Computed values

[DFT (LDA)] TiV3O8 [Cm], -2.4% biaxial strain in the (001) plane: magnetic moment = 0.2 μB per atom
[DFT-PBE] bismuth scandium oxide (BiScO3) [Pm-3m, cubic]: volume = 14 Å³ per atom; vs expt.: BiScO3 (C2): volume = 13.73 Å³/atom (diffraction)
[DFT (r2SCAN)] Zn4Te3S [Cm]: density = 5.361 g/cm³, mean distance to the nearest neighbour = 2.496 Å, lattice constant a = 15.56 Å, lattice constant b = 4.199 Å, lattice constant c = 7.243 Å, β of the conventional cell = 117.7 °
[DFT (r2SCAN)] PbAu2O4 [I41/a]: hole mass (harmonic mean over directions) = 2.059 m_e
[DFT (LDA)] InSbSe2Te [R3m, rhombohedral]: formation energy = -0.3 eV per atom
[DFT-PBE] Zn3Mg3SSe5 [Cm, monoclinic], +2.25% biaxial strain in the (001) plane: electron effective mass = 0.14 electron masses
[DFT (r2SCAN)] CaC2-type strontium dicarbide, +3% uniaxial strain along [110], other dimensions held (remark: without LO-TO splitting): highest zone-center phonon = 1905 cm⁻¹; vs expt.: unstrained SrC2 (I4/mmm): highest zone-centre phonon = 1847 cm⁻¹ (powder, Raman)
[DFT-PBEsol] SnSc2Te4, sheet: ionization energy = 5.2 eV
[MACE-MPA-0 (machine-learned potential)] Pd3CoSiGe3 [Pm, monoclinic] (remark: without LO-TO splitting): highest zone-center phonon = 274 cm⁻¹
[optB88-vdW] antifluorite Mg2Ge [Fm-3m], on the lattice of Mg2Si: bulk modulus = 54 GPa; vs expt.: unstrained Mg2Ge (Fm-3m): bulk modulus = 54.6 GPa (Voigt average from measured stiffnesses)
[DFT-PBE] Pb3ZrTi2O9 [Pm], +1.6% uniaxial strain along [001]: calculated smallest direct gap = 2.169 eV
[LAK] α-trisilicon tetranitride, -1% biaxial strain in the (0001) plane: calculated smallest direct gap = 6.008 eV; vs expt.: unstrained Si3N4 (P31c): optical gap = 5.6 eV (powder, diffuse reflectance edge)
[rev-vdW-DF2] germanium(II) fluoride (GeF2) [P212121, orthorhombic], +4.5% uniaxial strain along [001]: volume = 16 Å³ per atom; vs expt.: unstrained GeF2 (P212121): volume = 16.73 Å³/atom (diffraction)
[DFT-PBEsol] Zn3SeTe2 [C2221, orthorhombic]: hole mass (harmonic mean over directions) = 0.196 m_e, energy relative to the I-4m2 order = -4.674 meV/atom
[PET-MAD-S 1.6 (machine-learned potential)] Zr6Ba2BCl17 [I4/m, tetragonal], +2.4% biaxial strain in the (110) plane: volume = 27 Å³ per atom; vs expt.: unstrained Zr6Ba2BCl17 (I4/m): volume = 25.01 Å³/atom (diffraction)
[DFT-PBE] ordered Zr0.5Ti0.5Si2 [F222, orthorhombic]: lattice constant a = 4.972 Å, lattice constant b = 8.512 Å, lattice constant c = 8.794 Å, density = 4.487 g/cm³, mean distance to the nearest neighbour = 2.607 Å
[MACE-MPA-0 (machine-learned potential)] Ga3Sc3YN7 [I4mm, tetragonal]: volume = 11 Å³ per atom
[AM05] alpha-lithium hexahydroaluminate, +1% uniaxial strain along [0001]: hole mass (harmonic mean over directions) = 0.968 m_e
[DFT-PBE] AlGa4TaTi4 [C2/m, monoclinic]: density of states within about 0.2 eV of the Fermi level = 0.668 states/eV per atom
[vdW-DF-cx] K2CaC2O6 [R-3m], +4.5% uniaxial strain along [1-100]: hole mass (harmonic mean over directions) = 2.444 m_e
[EAM (force field)] FePd [R-3m]: elastic constant C44 = 46.02 GPa, Poisson's ratio (Hill average) = 0.361, longitudinal speed of sound in a polycrystal = 4.888 km/s, transverse speed of sound in a polycrystal = 2.282 km/s, elastic Debye temperature = 323.1 K
[DFT-PBEsol] WSiC2 [P3m1], -2.4% biaxial strain in the (0001) plane: density of states at the Fermi level = 0.302 states/eV per atom, mean Fermi velocity = 4.414 10⁵ m/s, energy relative to the unstrained cell = 21.05 meV/atom, mean in-plane stress, positive in tension = -12.50 GPa
[rVV10] Cd3SnSe2Te2 [Pm, monoclinic]: volume = 28 Å³ per atom
[PET-OMAD-S+D3(BJ) (machine-learned potential)] ordered Cd0.8Hg0.2Te [I-4, tetragonal], +1% biaxial strain in the (001) plane: volume = 33 Å³ per atom